Compound	Symmetry	Case	Functional	Result	experimental value
Sc₅Ge₃	P6₃/mcm, No. 193	+0.8% axial strain in the [11̄00] direction	r2SCAN+rVV10	calculated bandgap 0.0 eV	-
post-perovskite MgGeO₃	-	-	r²SCAN	average volume per atom 9 Å^3/atom	MgGeO3 (C2/c): volume 10.88 Å³/atom (293 K, diffraction)